How well do first-principles methods describe Sr2Si5N8 (Pmn21)?

Band gap
- experiment: 4.4 eV (optical gap, approximate, reflection spectrum)
- experiment: 4.68 eV (orthorhombic, powder, diffuse reflection spectroscopy)
- calculated, PBE: 3.20 eV
- calculated, HSE06: 4.47 eV
- calculated, PBEsol with ACBN0's U's, on the r²SCAN structure: 4.63 eV
- calculated, vdW-DF2: 3.00 eV
- calculated, G₀W₀@PBE, on the r²SCAN structure: 4.87 eV
- calculated, HSE06, on the r²SCAN structure: 4.46 eV
- calculated, r2SCAN: 3.73 eV
- calculated, r²SCAN0: 5.53 eV
- calculated, vdW-DF-cx: 3.23 eV
- calculated, PBE0: 5.22 eV
- calculated, MS2: 3.43 eV
- calculated, LDA: 3.18 eV
- calculated, GW (G₀W₀@r²SCAN): 5.07 eV
- calculated, revPBE: 3.28 eV